Computed values

SevenNet-l3i5 (machine-learned potential) gives monoclinic Zr$_2$Si$_2$SO$_7$ (Cm, No. 8) a ΔE$_f$ of -2.70 eV/atom.
PBE+D3(BJ) predicts that ZnIn2 (I4/mcm) has a density of states N(E) averaged over approximately E$_F$ ± 0.2 eV of 0.393 states/eV per atom.
MS2 predicts that cubic Ru$_2$Cu (Fm$\bar{3}$m, No. 225) (cell parameters taken from Al$_2$Cu) has a density of states N(E) averaged over approximately E$_F$ ± 0.2 eV of 1.629 states/eV per atom and a mean magnitude of the group velocity on the Fermi surface of 3.218 10⁵ m/s.
r²SCAN+D3(BJ) predicts that orthorhombic In$_6$P$_5$As (C222, No. 21) has an electron effective mass of 0.06 m_0.
revPBE gives tetragonal YSc$_2$AlN$_4$ (I4/mmm, No. 139) a calculated direct gap E$_g$,dir of 0.456 eV.
DFT (PBEsol) predicts that SnSi2O6 (C2) (+1.6% biaxial strain in the (001) plane, other dimensions held) has a strain energy of 0.748 meV/atom and a mean in-plane stress (negative in compression) of 0.921 GPa.
DFT (PBE) predicts that a sheet of NbSe2 has a lowest zone-center optical phonon frequency (negative if imaginary) of 124.0 1/cm.
DFT-LDA predicts that Ru2Rh (C2/c) (-1.2% uniaxial strain along [001]) has a density of states N(E) averaged over approximately E$_F$ ± 0.2 eV of 0.830 states/eV per atom, a strain energy of 2.948 meV/atom and a σ (uniaxial, tension positive) of -5.520 GPa.
vdW-DF-cx predicts that rhombohedral MgCdSe$_2$ (R$\bar{3}$m, No. 166) has a bulk modulus of 68 GPa.
GW (G0W0 from PBE) predicts that trigonal MgCd$_2$O$_3$ (P$\bar{3}$m1, No. 164) (+2% equibiaxial strain in (0001)) has a calculated direct gap E$_g$,dir of 1.458 eV.
DFT-LDA predicts that monoclinic HfSi$_5$Ge$_5$C (Cm, No. 8) (remark: doubtful: it includes the strain energy of another functional's geometry) has a ΔE$_f$ of 0.09 eV/atom.
DFT (PBE) gives monoclinic MgCuF$_3$ (P2/m, No. 10) a lowest zone-center optical phonon frequency (negative if imaginary) of 75.89 1/cm.
DFT (PBEsol) gives cubic HfO2 (Fm-3m) (remark: doubtful) a cell volume per atom of 10.5 Å³ per atom. In experiments on it, the volume is 11.15 Å³/atom (diffraction).
DFT (PBE) predicts that Re3B (Cmcm) (at 8 GPa) has a length of lattice vector a of 2.883 Å, a unit-cell parameter b of 9.327 Å, a lattice parameter c of 7.281 Å, a crystal density of 19.32 g/cm³, a nearest-neighbor distance averaged over all atoms of 2.220 Å and a minimum first-shell coordination distance d$_{min}$ of Re of 2.207 Å. In the lab, Re3B (Cmcm) shows a = 2.89, b = 9.313, c = 7.258 Å (diffraction, on the paper's own axes). In the lab, Re3B (Cmcm) at ambient pressure shows a density of 19.4 g/cm³.
PET-OMAD-S (machine-learned potential) gives rhombohedral Pb$_2$SeTe (R$\bar{3}$m, No. 166) a cell volume per atom of 30.9 Å³ per atom.
DFT (PBEsol) predicts that monoclinic Cu$_2$SnTe$_3$ (Cc, No. 9) has a density of states N(E) averaged over approximately E$_F$ ± 0.4 eV of 0.332 states/eV per atom.
PET-OMAD-S (machine-learned potential) predicts that cubic Pt$_2$ZnSn (F$\bar{4}$3m, No. 216) (at a pressure of 12 GPa) has a cell volume per atom of 15.2 Å³ per atom.
PBE+D3(BJ) predicts that an isolated sheet of Sb$_2$S$_3$ (cell parameters taken from Sb$_2$Se$_3$) has an electron affinity χ of 4.74 eV.
DFT (PBE) gives AlAs a calculated direct gap E$_g$,dir of 1.734 eV. Experiment gives it a smallest direct gap of 2.95 eV (cubic).
EAM (force field) gives monoclinic Mo$_{12}$Pt$_2$AgAl (P2/m, No. 10) (-3% equibiaxial strain in (010)) a strain energy of 43.90 meV/atom and a mean in-plane stress (negative in compression) of -14.93 GPa.
DFT (PBE) gives monoclinic VP$_2$O$_7$ (P2$_1$, No. 4) (+1.2% equibiaxial strain in (100)) a cell volume per atom of 13.4 Å³ per atom. In the lab, unstrained VP2O7 (P21) shows a volume of 12.38 Å³/atom (diffraction).
vdW-DF-C09 gives MnRh2Lu (Fm-3m) a cell volume per atom of 15.8 Å³ per atom.
DFT (PBE) predicts that orthorhombic Cu$_2$PbP$_2$Cl$_2$ (Fmm2, No. 42) (remark: doubtful) has a lattice parameter c of 12.84 Å.
DFT (PBE) predicts that Cd2SnO4 (Pbam) (remark: doubtful) has a unit-cell parameter b of 10.13 Å. When Cd2SnO4 (Pbam) is measured, a = 5.546, b = 9.888, c = 3.193 Å (diffraction, on the paper's own axes).
DFT (PBE) predicts that tetragonal AgBiO$_2$ (P4mm, No. 99) (remark: doubtful: the cell is unstable against strain in DFT) has a c$_{11}$ of 46.57 GPa, a c$_{12}$ of 113.6 GPa, a c$_{13}$ of 24.38 GPa, a c$_{33}$ of 30.01 GPa and a c$_{44}$ of 3.35 GPa.
DFT (PBE) predicts that trigonal K$_3$Cl$_2$Br (P$\bar{3}$m1, No. 164) (biaxially strained by +2% in the (0001) plane, cell otherwise fixed) (remark: without LO-TO splitting) has a highest optical phonon frequency at Γ of 118 1/cm.
SevenNet-l3i5 (machine-learned potential) gives PbSrTi2O6 (P-6m2) (remark: without LO-TO splitting) a highest optical phonon frequency at Γ of 680 1/cm.
PET-MAD-S 1.6 (machine-learned potential) predicts that VW2Ge3Si3 (Cm) (-4.5% biaxial strain in the (001) plane, other dimensions held) has a strain energy of 92.88 meV/atom and a mean in-plane stress (negative in compression) of -26.91 GPa.
DFT-LDA predicts that rhombohedral AgBiF4 (R-3m) (same cell size and shape as NaBiF4) has a lowest zone-center optical phonon frequency (negative if imaginary) of 39.24 1/cm, an average high-frequency dielectric constant of 3.613, a long-wavelength refractive index n$_∞$ averaged over polarisation directions of 1.901 and an extraordinary minus ordinary refractive index of 0.076.
DFT (PBEsol) predicts that CuInSSe (R3m) has a length of lattice vector a of 3.745 Å, a lattice parameter c of 18.14 Å, a crystal density of 6.545 g/cm³ and a nearest-neighbor distance averaged over all atoms of 2.577 Å.
RPBE gives cubic HgF$_2$ (Fm$\bar{3}$m, No. 225) a cell volume per atom of 15.8 Å³ per atom. Experimentally, it has a volume of 14.17 Å³/atom (diffraction).
DFT (PBE) gives β-Si$_3$N$_4$ (-0.8% equibiaxial strain in (0001)) a calculated direct gap E$_g$,dir of 4.448 eV. Experimentally, unstrained Si3N4 (c (cubic), Fd-3m) has a band gap of 4.8 eV.